{"compound": "PtNi₅", "space_group": "Pmmm, No. 47", "method": "SCAN", "density of states within about 0.2 eV of the Fermi level [states/eV per atom]": 1.171, "spin polarisation near the Fermi level [%]": -71.19, "largest spin moment on one atom [μB]": 0.865}
{"compound": "indium(III) chloride", "system": "ultrathin sheet, on the lattice of InBr3", "method": "GGA-PBEsol", "electron affinity [eV]": 4.7}
{"compound": "MoRu", "space_group": "P-6m2", "system": "+2% uniaxial strain along [11-20]", "method": "GGA-PBE", "volume [Å³/atom]": 15}
{"compound": "Cd₅Sn", "space_group": "R32, No. 155", "system": "+2% biaxial strain in the (0001) plane, other dimensions held", "method": "GGA-PBE", "remark": "doubtful", "energy relative to the unstrained cell [meV/atom]": 6.477}
{"compound": "epsilon-Cu₃Sn", "space_group": "Pmmn, No. 59", "system": "+0.75% biaxial strain in the (001) plane", "method": "DFT-LDA", "longest distance from Cu to its first shell of neighbours [Å]": 2.900, "strain normal to the (001) plane [%]": -1.027}
{"compound": "YIn2Al2N5", "space_group": "Cm", "system": "-2% uniaxial strain along [010]", "method": "GGA-PBE", "volume [Å³/atom]": 14}
{"compound": "AlB2-type zirconium diboride", "space_group": "P6/mmm, No. 191", "method": "GGA-PBE", "energy of formation [eV/atom]": -1.0, "observed": "formation enthalpy = -322.6 kJ/mol, or -1.115 eV/atom (C32, 298 K)"}
{"compound": "Sc₃Si₂N₃O₄", "space_group": "I-4m2, No. 119", "system": "at 10 GPa", "method": "r2SCAN meta-GGA", "volume [Å³/atom]": 9}
{"compound": "SnGeTe₂", "space_group": "Cm, No. 8", "method": "optB86b-vdW", "remark": "doubtful: it includes the strain energy of another functional's geometry", "energy of formation [eV/atom]": -0.2}
{"compound": "ZrMoN2", "space_group": "P-3m1", "system": "-1.5% biaxial strain in the (11-20) plane", "method": "GGA-PBEsol", "volume [Å³/atom]": 11}
{"compound": "TaSi", "space_group": "Fm-3m, No. 225", "method": "MACE-MPA-0 (machine-learned potential)", "shear modulus (Hill average) [GPa]": 102.9, "Young's modulus (Hill average) [GPa]": 237.4, "elastic constant C11 [GPa]": 440.1, "elastic constant C12 [GPa]": -48.88, "elastic constant C44 [GPa]": 52.49, "Poisson's ratio (Hill average)": 0.153}
{"compound": "MgIr₆Ga₆", "space_group": "P6/mmm, No. 191", "system": "at 8 GPa", "method": "MACE-MPA-0 (machine-learned potential)", "volume [Å³/atom]": 15}
{"compound": "Pd₂Ni₂GeSi₃", "space_group": "Pm, No. 6", "system": "-0.75% biaxial strain in the (010) plane", "method": "r2SCAN meta-GGA", "density of states within about 0.2 eV of the Fermi level [states/eV per atom]": 0.243, "energy relative to the unstrained cell [meV/atom]": 1.036, "mean in-plane stress, positive in tension [GPa]": -1.596}
{"compound": "Ta5Al2C3", "space_group": "R-3m", "system": "+1% biaxial strain in the (0001) plane", "method": "r2SCAN meta-GGA", "volume [Å³/atom]": 14}
{"compound": "cubic calcium titanate", "method": "GGA-PBEsol", "density [g/cm³]": 3.973, "mean distance to the nearest neighbour [Å]": 2.081, "lattice constant a [Å]": 3.844, "mean distance from the Ti site to its 6 nearest neighbours [Å]": 1.922, "observed": "a = 3.81 Å (perovskite (E2_1), indexed as cubic perovskite type); CaTiO3 (Pnma): density = 4.1 g/cm³ (293 K)"}
{"compound": "BaCaVO₄", "space_group": "I4mm, No. 107", "system": "on the lattice of SrCaVO4", "method": "GGA-PBEsol", "density of states within about 0.2 eV of the Fermi level [states/eV per atom]": 0.321, "spin polarisation near the Fermi level [%]": 80.24, "largest spin moment on one atom [μB]": 0.679}
{"compound": "Ga₃Al₃N₅As", "space_group": "Cm, No. 8", "system": "-2% biaxial strain in the (010) plane", "method": "GGA-PBE", "volume [Å³/atom]": 13}
{"compound": "LaCo₃Si₂", "space_group": "P6/mmm, No. 191", "method": "WC", "remark": "without LO-TO splitting", "top optical phonon [cm-1]": 424}
{"compound": "defect chalcopyrite CdAl2Se4", "space_group": "I-4", "system": "+1.6% biaxial strain in the (001) plane", "method": "GGA-PBEsol", "remark": "without LO-TO splitting", "top optical phonon [cm-1]": 366}
{"compound": "Cu₂SeBr₂", "space_group": "Pmmm, No. 47", "method": "DFT-LDA", "remark": "doubtful: it relaxed to a cell whose proportions differ from the given one's by over 8%", "energy of formation [eV/atom]": -0.2}
{"compound": "Co₃Ni₄Sn₄", "space_group": "P3m1, No. 156", "method": "DFT-LDA", "net moment [μB/atom]": 0.0}
{"compound": "Mo4S7Se", "space_group": "P3m1", "system": "-4.5% biaxial strain in the (0001) plane", "method": "SevenNet-l3i5+D3(BJ) (machine-learned potential)", "volume [Å³/atom]": 17}
{"compound": "WTiS3Se", "system": "sheet", "method": "GGA-PBEsol", "remark": "doubtful", "work function [eV]": 6.0}
{"compound": "TiPdSi2", "space_group": "P21/m", "system": "+1.2% biaxial strain in the (100) plane", "method": "DFT-LDA", "volume [Å³/atom]": 15}
{"compound": "Ag5SbS4", "space_group": "Cmc21", "method": "GGA-PBEsol", "volume [Å³/atom]": 20, "observed": "volume = 21.06 Å³/atom (diffraction)"}
{"compound": "zinc blende indium antimonide", "system": "at 8 GPa", "method": "PBE+D3(BJ)+SOC", "remark": "without LO-TO splitting", "top optical phonon [cm-1]": 208, "observed": "InSb (zinc blende, F-43m) at ambient pressure: highest zone-centre phonon = 180 cm⁻¹ (Raman spectroscopy)"}
{"compound": "SnSiO₄", "space_group": "Cmmm, No. 65", "system": "+1% uniaxial strain along [100]", "method": "GGA-PBE", "static permittivity": 14}
{"compound": "Ga2AlN3", "space_group": "P3m1", "system": "P3m1 order with 33% unlike pairs", "method": "PW91", "remark": "doubtful: it includes the strain energy of another functional's geometry", "energy relative to the P63mc order [meV/atom]": -0.049}
{"compound": "α-Sn", "space_group": "Fd-3m", "method": "SevenNet-0 (machine-learned potential)", "shear modulus (Hill average) [GPa]": 11.89, "Young's modulus (Hill average) [GPa]": 32.20, "elastic constant C11 [GPa]": 49.97, "elastic constant C12 [GPa]": 30.14, "elastic constant C44 [GPa]": 13.43, "Poisson's ratio (Hill average)": 0.354, "observed": "C11 = 69 GPa (inelastic neutron scattering), C12 = 29.3 GPa (semiconducting form), C44 = 36.2 GPa (gray tin, 300 K); Sn (beta (white tin), I41/amd): Poisson's ratio = 0.33; Sn (body-centred tetragonal, I41/amd): shear modulus = 19 GPa; Sn (β, I41/amd): Young's modulus = 54 GPa"}
{"compound": "NbW₂Mo₃C₆", "space_group": "P3m1, No. 156", "method": "RPBE", "density of states within about 0.4 eV of the Fermi level [states/eV per atom]": 0.288}
{"compound": "Au₃Ag₂Sn", "space_group": "C2/m, No. 12", "method": "TPSS", "density of states within about 0.2 eV of the Fermi level [states/eV per atom]": 0.223}
{"compound": "SnGe₂Si₃N₈", "space_group": "C2/m, No. 12", "system": "+2.4% uniaxial strain along [100]", "method": "DFT-LDA", "computed band gap [eV]": 1.0}